Hf2Pd4Pt9 (I4/m) was studied in r²SCAN, where its computed energy band gap equals 0.00 eV.

NaSbTe2 (R-3m, No. 166) was studied in HSE06, where its computed energy band gap equals 1.16 eV. In the lab, NaSbTe2 (alloy, Fm-3m) shows a band gap of 0.47 eV.

Within HSE06, V2Ga3Y3O12 (Ia-3d, No. 230) is found to have a computed energy band gap of 3.15 eV.

BeHgF4 (Ama2, No. 40) was studied in HSE06, where its computed energy band gap equals 4.70 eV.

Within r²SCAN, TiAl3-type Ga3Ta is found to have a computed energy band gap of 0.00 eV.

Os2ThP2 (C2/c, No. 15) was studied in r²SCAN, where its computed energy band gap equals 0.00 eV.

Within r²SCAN, ordered BeSiSb0.5As1.5 (P1, No. 1) is found to have a computed energy band gap of 1.10 eV.

WO3 (R3c, No. 161) was studied in DD-r2SCANH with spin-orbit coupling, where its computed energy band gap equals 3.89 eV. Experiment gives WO3 (phase not stated) a band gap of 2.7 eV (indirect, approximate).

Mg9Zn2O10(OH)F (P2/m) was studied in HSE06, where its computed energy band gap equals 5.37 eV.

Within HSE06, Sr2CaO3 (P-3m1) is found to have a computed energy band gap of 4.87 eV.

Within r2SCAN+rVV10, orthorhombic Ga2Se3 (Imm2) is found to have a computed energy band gap of 1.03 eV. Measurements on Ga2Se3 (β, Cc) find a band gap of 2.04 eV (77 K, indirect, electroabsorption).

Within HSE06, Al14Sb17 (R3m, No. 160) is found to have a computed energy band gap of 0.94 eV.

Within r2SCAN+U, Al8Co3MgO16 (P-4m2, No. 115) is found to have a computed energy band gap of 4.14 eV.

Within HSE06, B5As3S3 (Cc) is found to have a computed energy band gap of 2.10 eV.

Within DD-RSH-CAM, NdTlS2 (R-3m, No. 166) (remark: 4f levels left out) is found to have a computed energy band gap of 2.38 eV.

ordered Sr0.5Ca0.5Zr0.5Ti0.5N2 (P4mm, No. 99) was studied in HSEsol, where its computed energy band gap equals 1.96 eV.

zinc-blende BeTe was studied in HSE06, where its computed energy band gap equals 2.71 eV. Experimentally, it has a band gap of 2.8 eV.

Ti2PtSr3O9 (P-3c1, No. 165) was studied in r²SCAN, where its computed energy band gap equals 2.18 eV.

WSi2P4 (P2_1/m, No. 11) was studied in HSE06, where its computed energy band gap equals 0.00 eV.

CuLuBaS3 (Cmcm, No. 63) was studied in an optimally tuned hybrid with spin-orbit coupling, where its computed energy band gap equals 2.59 eV.

Within r²SCAN, Tl2Sc11B20 (P-6m2, No. 187) is found to have a computed energy band gap of 0.00 eV.

Within DD-r2SCANH with spin-orbit coupling, CdSiP2 (I-42d, No. 122) is found to have a computed energy band gap of 2.09 eV. In the lab, it shows a band gap of 2.3 eV (chalcopyrite).

LiMn11Ge11O36C (P1, No. 1) was studied in HSE06, where its computed energy band gap equals 2.46 eV.

TcTa6USr16O24N8 (P2, No. 3) was studied in r²SCAN, where its computed energy band gap equals 0.78 eV.